{"formula": "hafnium iron germanide (HfFe6Ge6)", "sg": "P6/mmm, hexagonal", "xc": "PBE", "average volume per atom [A^3/atom]": 13.7, "experimental value": "volume 13.47 Å³/atom (diffraction)"}
{"formula": "Fe-Co-Ni compound FeCoNi2", "sg": "Cmmm, orthorhombic", "xc": "EAM (force field)", "min. optical phonon freq. at Γ (imag. as negative) [cm-1]": 112.2}
{"formula": "indium arsenide (InAs)", "sg": "Immm, orthorhombic", "xc": "PBE+D3(BJ)", "DOS near EF (about ±0.4 eV) [states/eV per atom]": 0.541}
{"formula": "tungsten dinitride (WN2)", "sg": "P-6m2, hexagonal", "case": "under uniaxial strain of +2% in the [1-100] direction", "xc": "PBE", "remark": "without LO-TO splitting", "highest Γ-point phonon frequency [cm-1]": 1048}
{"formula": "gallium telluride (GaTe)", "case": "nanosheet", "xc": "rSCAN", "CBM depth below vacuum [eV]": 3.78}
{"formula": "RbNaSeO4", "sg": "P-3m1, trigonal", "xc": "MACE-MPA-0+D3(BJ) (machine-learned potential)", "C11 [GPa]": 52.10, "C12 [GPa]": 24.14, "C13 [GPa]": 8.83, "C33 [GPa]": 101.3, "C44 [GPa]": -1.86}
{"formula": "ordered Ta0.5Nb0.5C", "sg": "C2/m, monoclinic", "xc": "revPBE+SOC", "DOS near EF (about ±0.4 eV) [states/eV per atom]": 0.343}
{"formula": "ordered Ga0.2Al0.8As", "sg": "R3m, rhombohedral", "xc": "GFN1-xTB (tight binding)", "remark": "without LO-TO splitting", "highest Γ-point phonon frequency [cm-1]": 366}
{"formula": "ReSSe", "sg": "R3m, rhombohedral", "xc": "r2SCAN+D3(BJ)", "formation energy [eV/atom]": -0.26}
{"formula": "Co-Ti-Cu compound CoTiCu2", "sg": "Pmmm, orthorhombic", "xc": "PBEsol", "remark": "without LO-TO splitting", "highest Γ-point phonon frequency [cm-1]": 301}
{"formula": "CoAgCu2", "sg": "P4/mmm", "case": "at 2.5 GPa", "xc": "LDA", "average volume per atom [A^3/atom]": 11.9}
{"formula": "ordered LiNb0.5Ta0.5O3", "sg": "R3, rhombohedral", "xc": "PW91", "remark": "doubtful", "CBM effective mass [m_0]": 2.72}